Simulation summary

[MACE-MPA-0 (machine-learned potential)] Cd3In2SnO8 (space group Cm): bulk modulus K = 117 GPa
[DFT (PBEsol)] PdSn₄ (space group Ccce), (1 1 0) face, 8.4 Å film: calculated energy gap = 0.00 eV
[DFT-LDA] anhydrous lithium hydroxide (LiOH) (space group P4/nmm): atomic volume = 8.0 A^3/atom [lab value: volume = 9.08 Å³/atom (diffraction)]
[DFT-LDA] titanium monosilicide (TiSi) (space group Cmmm), (0 1 0) face, 6.3 Å film (remark: doubtful: it includes the strain energy of another functional's geometry): surface energy σ = 1.44 J m-2